SCAN+rVV10 gives V2Se3Te [P-6m2] a volume of 21.8 Å³ per atom.

DFT (PBEsol) gives BeZn3S4 [R3m] (uniaxial [1-100] strain of +2.4%, laterally clamped) (remark: without LO-TO splitting) a top optical phonon of 583 cm⁻¹.

HSE06 hybrid DFT gives chalcopyrite cadmium silicon diarsenide (under +1.5% shear between [110] and [001]) (remark: without LO-TO splitting) a top optical phonon of 396 cm⁻¹.

DFT (PBEsol) gives In5GaAl2O12 [P1] ((100) biaxial strain, ε = +2%) an energy relative to the unstrained cell of 6.670 meV/atom and a mean in-plane stress, positive in tension of 4.513 GPa.

vdW-DF-cx predicts that ordered NaCl0.75Br0.25 [Pm-3m] has an energy of formation of -2.13 eV per atom.

GLLB-SC gives SrZnCdF6 [P312] a mean electron mass of 0.69 electron masses.

AFQMC predicts that beryllium monoxide [F-43m] has a volume of 6.9 Å³ per atom. Experiment gives BeO (P63mc) a volume of 6.90 Å³/atom (diffraction).

PBEsol+DMFT gives FeCuN [P4/nmm] (at 12 GPa) a largest lasting moment of a d shell in the paramagnet of 2.959 μB and a largest instantaneous moment of a d shell of 3.220 μB.

DFT (PBEsol) gives InGa3AlAs5 [R3m] a lowest optical phonon at the zone centre (negative if imaginary) of 36.80 cm⁻¹.

rVV10 predicts that TaGaOCl4 [C2] has a hole mass (harmonic mean over directions) of 0.782 m_e, a shear modulus (Hill average) of 15.27 GPa, a Young's modulus (Hill average) of 38.32 GPa and a Poisson's ratio (Hill average) of 0.255.

PBEsol+SOC predicts that RuPdSi2 [Fm-3m] (lattice parameters set to RuPdGa2 values) has a theoretical band gap of 0.00 eV.

WC predicts that InLiSn [F-43m] has a volume of 22.4 Å³ per atom. In experiments on it, the volume is 24.80 Å³/atom (diffraction).

DFT (PBEsol) predicts that TaMo6 [R-3m] ((0001) biaxial strain, ε = +1%) has a volume of 15.8 Å³ per atom.

r2SCAN meta-GGA predicts that LuYO3 [P21/m] (lattice parameters set to LaYO3 values) has a mean distance to the nearest neighbour of 2.187 Å and a mean distance from the Lu site to its 7 nearest neighbours of 2.486 Å.

TM predicts that La2Ir2Ag [Immm] (lattice parameters set to La2Ir2Cu values) has a theoretical band gap of 0.00 eV.

r²SCAN+D3(BJ) gives HOF [P212121] a lowest optical phonon at the zone centre (negative if imaginary) of 81.14 cm⁻¹.